We ran GGA-PBE on Ta$_{3}$WOs$_{4}$B$_{2}$ (P4/mbm, No. 127) and found that its atomic volume is 14.0 Å3/atom. When Nb2Ni3CdSn3 (I-4m2) is calculated with r2SCAN meta-GGA, the atomic volume is 18.3 Å3/atom. We ran r2SCAN+U on monoclinic Ba$_{2}$CoSi$_{2}$O$_{7}$ and found that its formation energy per atom is -3.00 eV per atom. We ran r2SCAN+rVV10 on RbZn$_{4}$As$_{3}$ (P4/mmm, No. 123) and found that its atomic volume is 21.9 Å3/atom. As measured, RbZn4As3 (P4/mmm) has a volume of 22.52 Å³/atom (200 K, diffraction). We ran the Wannier-Mott model (on r2SCAN's masses and permittivity) on perovskite SrSnO$_{3}$ (Pnma, No. 62) (remark: by the Wannier-Mott model) and found that its calculated electron–hole binding energy counted in the optical gap E$_{opt}$ is 0.25 eV. When Se (P$\bar{3}$m1, No. 164) is calculated with GGA-PBE, the volumetric mass density is 5.00 g/cm³, the formation energy with respect to competing phases is 172 meV/atom and the crystal binding energy relative to isolated atoms is 2.46 eV per atom. In the lab, Se (P3121) shows a cohesive energy of 223.4 kJ/mol, or 2.315 eV per atom (enthalpy of atomisation at 298 K). In the lab, Se (hexagonal (metallic), P3121) shows a density of 4.79 g/cm³. When AcTiO$_{3}$ (R$\bar{3}$c, No. 167) is calculated with r2SCAN meta-GGA (remark: the magnetic order is undecided), the magnetization M is 0.20 μB/atom. We ran HSE06 hybrid DFT on Na5TlO3 (P3m1) and found that its magnetization M is 0.00 μB/atom. When ZrPCl (Pmmn, No. 59) is calculated with r2SCAN+rVV10, the atomic volume is 23.8 Å3/atom. When YB$_{2}$C (Pbam, No. 55) (temperature: 3200) is calculated with PET-MAD, the max(α$_{a}$, α$_{b}$, α$_{c}$) − min(α$_{a}$, α$_{b}$, α$_{c}$) for 300–3200 K (MD, universal ML potential) is 4.9 ×10⁻⁶ K⁻¹. We ran r2SCAN+U+rVV10 on Li$_{2}$MoCl$_{6}$ (R$\bar{3}$, No. 148) and found that its magnetization M is 0.22 μB/atom. When Sc$_{3}$Pt$_{4}$Ge$_{4}$ (Immm, No. 71) is calculated with r2SCAN meta-GGA, the calculated bandgap energy is 0.00 eV.